Simulation summary

We ran vdW-DF2 on Al4GaIn3Sb8 [Pm] and found that its calculated E_g is 0.0 eV.
When RhIr3(100) [I4/mmm] (9.5 Å film) is calculated with HISS, the calculated E_g is 0.0 eV.
When Pt2MoGe3(010) [Pmc2_1] (9.3 Å film) is calculated with r²SCAN, the calculated E_g is 0.0 eV.
Experimentally, MoSSe (Janus 1H monolayer, P3m1) has an optical gap of 1.75 eV (monolayer, 77 K, photoluminescence). We ran HSE06+D3 on a two-dimensional structure of MoSSe [Pmmn] (2 layers) and found that its calculated E_g is 1.8 eV.
We ran HSE06 on Sn6Au2Mn [Immm] and found that its calculated E_g is 0.0 eV.
We ran r²SCAN on BaCs2I4 [C2/m] and found that its calculated E_g is 3.9 eV.
We ran HISS on TiRb3Cl6 [R-3] and found that its calculated E_g is 4.2 eV.
We ran HSE06 on NaICl2 [P6_3/mmc] and found that its calculated E_g is 2.6 eV.